Task: estimate the hybrid DFT (HSE06) result for NbCaOCl5 (No. 1).
Answer: calculated smallest valence-to-conduction band separation at the same k-point 3.27 eV

Task: estimate the isotropic Eliashberg theory in PBEsol result for AgLiB2 (No. 160).
Answer: isotropic Eliashberg Tc 13.8 K

Q: What does DFT (r2SCAN) give for Sn5AgSb3P (No. 160)?
A: The α_sol (flat surface) is 21 %, the −Re(ε)/Im(ε) at a wavelength of 633 nm is 0.90, the reflectance (633 nm) is 79 %, the luminous transmittance in daylight (10 nm film) is 11 %, the reflectivity difference ΔR between polarisations at λ = 633 nm is 1 points and the mean interband contribution to Im ε between 800 and 2500 nm is 89.2.

Q: What does r²SCAN+rVV10 give for PbBa7Cl16 (No. 6)?
A: The maximum zone-center phonon frequency without the nonanalytic correction is 212 1/cm, the Raman shift of the strongest line from 120 to 400 cm⁻¹ is 188 1/cm, the Raman scattering efficiency of the strongest peak in the 120–400 cm⁻¹ range is 15.3 10⁻⁹ per cm and steradian, the combined scattering efficiency of all Raman peaks from 120 to 400 cm⁻¹ (longitudinal optical phonons omitted) is 161.5 10⁻⁹ per cm and steradian and the peak area of the strongest Raman mode in the 120–400 cm⁻¹ region normalized to the area of the entire spectrum is 6 %.

Task: estimate the DFT (r2SCAN) result for VNa2KO4 (No. 11).
Answer: net spin moment 0.00 μB per atom

Task: estimate the DFT (PBEsol) result for LiNa2F3 (No. 164).
Answer: static k value 9.5

Q: What does DFT (r2SCAN) give for Rh9Y4Ge5 (No. 166)?
A: The crystallographic density Dx is 8.93 g cm⁻³, the ΔE vs. competing phases is 13 meV per atom, the cohesive energy per atom is 5.62 eV per atom and the electronic DOS g(EF) is 0.47 per eV per atom.

Q: What does r²SCAN+rVV10 give for TaNS (No. 166)?
A: The formation energy per atom is -1.27 eV per atom.

Q: What does DFT (r2SCAN) give for Zr3V2Si3C (P63/mcm)?
A: The cell volume per atom is 15.0 Å³/atom.

Task: estimate the DFT (PBEsol) result for GaCuSr2 (No. 160).
Answer: electron-phonon-coupling-weighted log-average phonon energy 8.9 meV, intrinsic London penetration depth 76 nm, clean-limit coherence length 2840 nm and λ⟨ω²⟩ 52 meV²

Task: estimate the DFT (r2SCAN) result for GaZn2CuS4 (No. 31).
Answer: dω/dP of the highest-frequency Γ-point mode 6.30 cm⁻¹ per GPa, −∂ln ω/∂ln V of the highest-frequency phonon at Γ 1.41, pressure derivative of the highest Raman-active phonon frequency 6.30 cm⁻¹ per GPa, lowest Grüneisen coefficient of Brillouin-zone-centre vibrations with frequencies exceeding 50 cm⁻¹ -1.00, bulk modulus under hydrostatic pressure 81 GPa and maximum zone-center phonon frequency without the nonanalytic correction 363 1/cm

Task: estimate the DFT (r2SCAN) result for FeCoO4 (No. 65).
Answer: formation energy per atom -1.24 eV per atom

Q: What does r²SCAN+rVV10 give for KHSe (No. 99)?
A: The cell volume per atom is 23.0 Å³/atom.

Q: What does DFT (r2SCAN) give for Be3ZnTe4 (No. 115)?
A: The cell volume per atom is 24.1 Å³/atom.

Q: What does r²SCAN+rVV10 give for Cs2GeI2Cl2 (Fmm2)?
A: The cell volume per atom is 39.4 Å³/atom.

Q: What does r²SCAN+rVV10 give for PaKO3 (No. 221)?
A: The formation energy per atom is -3.39 eV per atom.

Q: What does r²SCAN+rVV10 give for AlOCl (No. 29)?
A: The cell volume per atom is 18.4 Å³/atom.
As measured, AlOCl (Pmmn) has a volume of 16.71 Å³/atom (diffraction).

Task: estimate the r²SCAN, for the best-conducting or the mean polarisation result for Cd2Sr3 (No. 127).
Answer: energy of the lowest-lying plasmon mode for the most conducting or the mean polarization 8.33 eV

Q: What does r²SCAN+rVV10 give for In2ICl (No. 166)?
A: The formation energy per atom is -0.69 eV per atom.

Task: estimate the an optimally tuned hybrid (PBE-based, with a spin-orbit correction) result for In3ScSr2O8 (No. 31).
Answer: calculated Eg,dir − Eg,fund (OT hybrid functional) 0.11 eV

Task: estimate the r²SCAN+rVV10 result for NbIn3S2 (No. 187).
Answer: α_sol (flat surface) 29 %, −Re(ε)/Im(ε) at a wavelength of 633 nm 0.46 and reflectance (633 nm) 72 %

Task: estimate the rev-vdW-DF2 result for SnGeSe2 (Cm).
Answer: formation energy per atom -0.35 eV per atom

Task: estimate the DFT (r2SCAN) result for LiAgY2S4 (R-3m).
Answer: net spin moment 0.00 μB per atom

Task: estimate the self-consistent phonons (a learned potential corrected by r²SCAN, on DFT's structure as the potential relaxed it when warm) result for CdKSb (No. 194) (temperature: 600).
Answer: onset temperature of phonon stability (SCPH, ML potential corrected to r²SCAN) 0.0 K and anharmonicity score at 600 K for classical nuclei from SCPH with an r²SCAN-corrected ML potential 0.36